{"formula": "strontium calcium hafnium oxide Sr2CaHf2O7", "sg": "I4mm", "xc": "PBE", "computed E_g^dir [eV]": 3.881}
{"formula": "thallium lithium indium chloride Tl2LiInCl6", "sg": "P-3m1", "case": "under an applied pressure of 4 GPa", "xc": "LDA", "mean atomic volume [Å3/atom]": 21.2}
{"formula": "hafnium cobalt silicide HfCoSi2", "sg": "Pmmm", "xc": "PBE", "mean atomic volume [Å3/atom]": 14.1}
{"formula": "lead hafnium zirconium oxide Pb2HfZrO6", "sg": "P4/mmm", "case": "under an applied pressure of 4 GPa", "xc": "PBE", "relative volume change [%]": -2.330}
{"formula": "HfTi2TaSi4", "sg": "Pmmm", "case": "at 4 GPa", "xc": "r2SCAN", "mean atomic volume [Å3/atom]": 15.2}
{"formula": "WMoS4", "case": "sheet", "xc": "PBE0@PBE", "IP [eV]": 6.43}
{"formula": "tungsten molybdenum silicide WMo2Si6", "sg": "C222", "case": "(010) biaxial strain, ε = -1.5%", "xc": "rSCAN", "computed band gap [eV]": 0.00}
{"formula": "Na6CS", "sg": "P-6m2", "xc": "PBE", "remark": "doubtful: it includes the strain energy of another functional's geometry", "enthalpy of formation [eV per atom]": 0.13}
{"formula": "Si5C4Ge", "sg": "I-4", "case": "(001) biaxial strain, ε = +1%", "xc": "PBE", "strain perpendicular to the (001) plane [%]": -0.662}
{"formula": "magnesium manganese telluride MgMn2Te3", "sg": "P-3m1", "xc": "RPBE", "net magnetization [μB/atom]": 0.00}
{"formula": "ZnGeO3", "sg": "C2/c", "case": "+3.6% uniaxial strain parallel to [001]", "xc": "rigid-ion Morse (force field)", "mean atomic volume [Å3/atom]": 13.6}
{"formula": "Ca4GeBr4", "sg": "P-43m", "xc": "SCAN", "mean atomic volume [Å3/atom]": 35.3}
{"formula": "Pt-Au compound Pt2Au", "sg": "P-3m1", "case": "constrained to the Pt2Pd lattice", "xc": "PW91", "computed band gap [eV]": 0.00}
{"formula": "TiPt2Se3S3", "case": "free-standing 2D crystal, constrained to the SnPt2Se3S3 lattice", "xc": "PBE+D3(BJ)", "remark": "doubtful", "electron work function [eV]": 5.32}
{"formula": "Co4Pd", "sg": "Cmcm", "case": "+3% uniaxial strain along [100]", "xc": "MEAM (force field)", "mean atomic volume [Å3/atom]": 12.0}
{"formula": "Au-Cs compound AuCs", "sg": "Pm-3m", "xc": "PBE", "remark": "without LO-TO splitting", "highest Γ-point phonon frequency [cm⁻¹]": 46}
{"formula": "Mn2NF", "sg": "R-3m", "xc": "MACE-MPA-0 (machine-learned potential)", "remark": "not the ground state", "frequency of the lowest Γ-point optical mode (negative values denote imaginary frequencies) [cm⁻¹]": -131.4}
{"formula": "Si2GeO6", "sg": "C222", "xc": "PBEsol", "remark": "doubtful", "hole effective mass (harmonic mean over directions) [m_e]": 2.779}
{"formula": "GeC3O8", "sg": "C2", "xc": "LDA", "remark": "doubtful: it includes the strain energy of another functional's geometry", "enthalpy of formation [eV per atom]": -1.38}
{"formula": "clinopyroxene MgGeO3", "sg": "C2/c", "experimental value": "MgGeO3 (Pbca): optical gap = 5.68 eV (polycrystal, 295 K, diffuse reflectance)", "xc": "HSE06@PBE", "computed E_g^dir [eV]": 4.312}
{"formula": "gold silver germanide Au2AgGe", "sg": "Amm2", "xc": "r2SCAN", "mean atomic volume [Å3/atom]": 17.7}
{"formula": "NiAs-type PdSb", "xc": "PBE", "remark": "without LO-TO splitting", "highest Γ-point phonon frequency [cm⁻¹]": 187}
{"formula": "WTiSiGe", "sg": "Pmm2", "xc": "PET-MAD-S 1.6 (machine-learned potential)", "enthalpy of formation [eV per atom]": -0.16}
{"formula": "SbOBr", "case": "free-standing 2D crystal", "xc": "rev-vdW-DF2", "computed E_g^dir [eV]": 2.718}